Simulation summary

Formula & Space group & Case & measured & Functional & Remark & Result \\
\hline
NiCoO$_{2}$ & P2/m & -1.2% (001) biaxial strain & - & rigid-ion Morse (force field) & doubtful: it relaxed to a cell whose proportions differ from the given one's by over 8% & E$_{strained}$ − E$_{unstrained}$ 2.936 meV per atom; average in-plane stress (tensile positive) -4.323 GPa \\
Hf$_{3}$Ge$_{3}$N$_{8}$ & R-3m & - & - & GGA-PBE & - & polycrystalline shear modulus in the Voigt-Reuss-Hill approximation 111.5 GPa; polycrystalline Young's modulus (Hill) 280.8 GPa; elastic stiffness coefficient c$_{11}$ 357.0 GPa; elastic stiffness coefficient c$_{12}$ 108.3 GPa; elastic stiffness coefficient c$_{13}$ 108.2 GPa; elastic stiffness coefficient c$_{33}$ 391.2 GPa \\
Ca$_{2}$PI & R-3m & +2.4% [11-20] uniaxial strain & unstrained Ca2PI (R-3m): volume 29.75 Å³/atom (diffraction) & PBE+D3 & - & V/N 29 Å³ per atom \\
SrScCu10 & P6/mmm & at 4 GPa & - & GGA-PBE & - & V/N 15 Å³ per atom \\
AlGaLi$_{2}$O$_{4}$ & C2/m & - & - & r²SCAN & - & V/N 8 Å³ per atom \\
hexagonal-diamond Ge & - & +4.5% shear deformation between [1-100] and [0001] & - & HSE & doubtful: the step to a band edge, which was taken from another method's bands, may not hold here & calculated E$_{gap}$ 0.0 eV \\
InBPAs & Pmm2 & - & - & PBE+SOC & doubtful & near-Fermi-level density of states (DOS, window half-width ≈ 0.2 eV) 0.082 states/eV per atom \\
ReMoS$_{4}$ & Pm & +1% [100] uniaxial strain & - & PBE+D3(BJ) & - & near-Fermi-level density of states (DOS, window half-width ≈ 0.2 eV) 0.471 states/eV per atom; E$_{strained}$ − E$_{unstrained}$ 0.686 meV per atom; uniaxial tensile stress (negative in compression) 1.411 GPa \\